{"compound": "rhombohedral BaGa2PbO6", "space_group": "#148", "method": "vdW-DF2", "volume [Å³ per atom]": 17.3}
{"compound": "monoclinic Hf5TiRh8In2", "space_group": "#10", "system": "+1.2% biaxial strain in the (100) plane", "method": "PBEsol", "volume [Å³ per atom]": 16.7}
{"compound": "Ga4TeSe3", "space_group": "Cm", "method": "r2SCAN+D3(BJ)", "volume [Å³ per atom]": 26.2}
{"compound": "monoclinic W2Co2NiRh", "space_group": "#5", "method": "r²SCAN", "volume [Å³ per atom]": 12.6}
{"compound": "hexagonal CoNi5", "space_group": "#189", "method": "PBEsol", "volume [Å³ per atom]": 10.4}
{"compound": "tetragonal Hf4CB", "space_group": "#109", "method": "SevenNet-0 (machine-learned potential)", "volume [Å³ per atom]": 17.3}
{"compound": "cubic Ti6ZnGa", "space_group": "#200", "method": "r²SCAN", "volume [Å³ per atom]": 16.1}
{"compound": "Sn2GeSi5", "space_group": "Amm2", "method": "r²SCAN", "volume [Å³ per atom]": 23.8}
{"compound": "trigonal Zn8S5Se2Te", "space_group": "#156", "method": "PET-OMat-S (machine-learned potential)", "volume [Å³ per atom]": 22.1}
{"compound": "rhombohedral Be2BO3H", "space_group": "#167", "system": "-1.5% biaxial strain in the (0001) plane", "method": "PET-OMat-S+D3(BJ) (machine-learned potential)", "volume [Å³ per atom]": 9.4}
{"compound": "trigonal Ba3Ta2CrO9", "space_group": "#164", "system": "+1% uniaxial strain along [0001]", "method": "MACE-MPA-0 (machine-learned potential)", "volume [Å³ per atom]": 14.2}
{"compound": "rhombohedral Nb3Ru4In", "space_group": "#166", "method": "PET-MAD-S 1.6 (machine-learned potential)", "volume [Å³ per atom]": 16.1}
{"compound": "orthorhombic Ni6Cu5Al", "space_group": "#71", "system": "+2% uniaxial strain along [010]", "method": "r²SCAN", "volume [Å³ per atom]": 11.0}
{"compound": "tetragonal Ti2Ag3", "space_group": "#139", "method": "PBEsol", "volume [Å³ per atom]": 16.6}
{"compound": "rhombohedral Sc3IrO6", "space_group": "#148", "method": "MACE-MPA-0 (machine-learned potential)", "volume [Å³ per atom]": 11.9}
{"compound": "Ba2IrAl", "space_group": "R3m", "method": "LDA", "volume [Å³ per atom]": 33.9}
{"compound": "wurtzite GaAs", "space_group": "P63mc", "system": "+3% biaxial strain in the (11-20) plane", "method": "GFN1-xTB (tight binding)", "volume [Å³ per atom]": 25.1, "observed": "unstrained GaAs (F-43m): volume = 22.59 Å³/atom (diffraction)"}
{"compound": "tetragonal BeMnTe2", "space_group": "#122", "method": "HSE06", "remark": "not the ground state", "volume [Å³ per atom]": 27.1}
{"compound": "rhombohedral Pt4Ni3", "space_group": "#146", "system": "no spin", "method": "HSE12s", "volume [Å³ per atom]": 13.6}
{"compound": "orthorhombic Ti2Co3NiSi4", "space_group": "#21", "method": "HISS", "volume [Å³ per atom]": 12.2}
{"compound": "hexagonal Pu2Fe", "space_group": "#189", "method": "PBEsol", "remark": "doubtful", "volume [Å³ per atom]": 19.2}
{"compound": "tetragonal ordered Ge0.875Si0.125", "space_group": "#115", "system": "-0.8% biaxial strain in the (001) plane", "method": "r²SCAN", "volume [Å³ per atom]": 22.2}
{"compound": "tetragonal UNi2P2", "space_group": "#139", "system": "+0.75% uniaxial strain along [110]", "method": "PET-OMat-S (machine-learned potential)", "volume [Å³ per atom]": 13.9}
{"compound": "rhombohedral Na2AgTlF6", "space_group": "#146", "system": "at 7.5 GPa", "method": "HSE06", "volume [Å³ per atom]": 13.3}